rev-vdW-DF2 gives HfWSi (space group P-62m) a volume of 16.4 Å³/atom.
DFT-r2SCAN predicts that K₃SbS₄ (space group R3c, rhombohedral) has a volume of 29.3 Å³/atom. Experiment gives K3SbS4 (Cmc21) a volume of 29.12 Å³/atom (diffraction).
r²SCAN+rVV10 gives KBaP (space group P6̄2m, hexagonal) a volume of 32.3 Å³/atom.
DFT-PBEsol predicts that LaCoSn₂ (space group Cmcm, orthorhombic) has a volume of 22.7 Å³/atom.
r²SCAN+rVV10 predicts that CsHgBi (space group P6₃/mmc, hexagonal) has a volume of 41.8 Å³/atom.
DFT-r2SCAN gives CaZn₂Ge₂ (space group I4/mmm, tetragonal) a volume of 19.2 Å³/atom. Experiment gives it a volume of 19.23 Å³/atom (diffraction).
DFT-PBEsol gives SrBrCl (space group P4/nmm, tetragonal) a volume of 27.5 Å³/atom.
DFT-PBEsol gives ZrAlSb (space group Pnma, orthorhombic) a volume of 20.7 Å³/atom.
DFT-r2SCAN predicts that NaTaO₂F₂ (space group Pnc2, orthorhombic) has a volume of 13.1 Å³/atom.
DFT-r2SCAN gives OsSbS (space group P2₁/c, monoclinic) a volume of 18.7 Å³/atom.
DFT-HSE06 predicts that BaPbSn₂O₆ (space group R3, rhombohedral) has a volume of 13.8 Å³/atom.
r²SCAN+rVV10 gives Cd₃W₄Se₈Br₆ (space group P312, trigonal) a volume of 24.9 Å³/atom.
DFT-r2SCAN gives Al₄Sb₂O₉ (space group R3̄, rhombohedral) a volume of 12.6 Å³/atom.
r²SCAN+D4 gives CuHgSeCl (space group Pmc21) a volume of 24.1 Å³/atom. In the lab, CuHgSeCl (Pbam) shows a volume of 23.54 Å³/atom (diffraction).
DFT-r2SCAN predicts that Tc2RuSi2 (space group I4/mmm) has a volume of 12.8 Å³/atom.
r²SCAN+rVV10 gives tetragonal scheelite BiVO4 (space group I41/a) (no spin) a volume of 12.6 Å³/atom. In the lab, BiVO4 (Pbcn) shows a volume of 13.46 Å³/atom (diffraction).
DFT-PBEsol predicts that ScTiGe (space group P4/nmm, tetragonal) has a volume of 18.0 Å³/atom.
DFT-PBEsol predicts that CaGa3 (space group Pm-3m) has a volume of 19.2 Å³/atom.
DFT-r2SCAN gives CsLiWO₄ (space group Cc, monoclinic) a volume of 20.5 Å³/atom.
DFT-r2SCAN predicts that Nb4CoGe (space group I422) has a volume of 16.3 Å³/atom.
DFT-r2SCAN gives W4Cr (space group I4/m) a volume of 15.1 Å³/atom.
DFT-PBEsol predicts that Au4Sn5 (space group I4/m) has a volume of 24.7 Å³/atom.
DFT-r2SCAN gives Li₂SrSiO₄ (space group P3₁21, trigonal) a volume of 11.3 Å³/atom.
DFT-r2SCAN predicts that Ta₂Ni₃Pt₃ (space group P2₁/m, monoclinic) has a volume of 13.9 Å³/atom.
DFT-r2SCAN gives Na₈PdBi₇Sb₂ (space group Pm, monoclinic) a volume of 27.3 Å³/atom.
r²SCAN+rVV10 predicts that Na₂S (space group P6₃/mmc, hexagonal) has a volume of 19.8 Å³/atom. Experimentally, Na2S (Fm-3m) has a volume of 23.39 Å³/atom (diffraction).
DFT-r2SCAN gives Li₂Mo₃Ir₁₅ (space group P2/m, monoclinic) a volume of 14.1 Å³/atom.
DFT-r2SCAN predicts that Zr5Bi3Sb (space group P63/mcm) has a volume of 23.4 Å³/atom.
DFT-PBEsol predicts that Pt₃SnP (space group P4mm, tetragonal) has a volume of 17.8 Å³/atom.
r²SCAN+rVV10 predicts that RbCuS (space group Pnma, orthorhombic) has a volume of 31.8 Å³/atom.
DFT-r2SCAN gives CaPb₂F₆ (space group P3̄m1, trigonal) a volume of 16.0 Å³/atom.
DFT-PBEsol predicts that Sr4NiPt (space group R-3m) has a volume of 35.8 Å³/atom.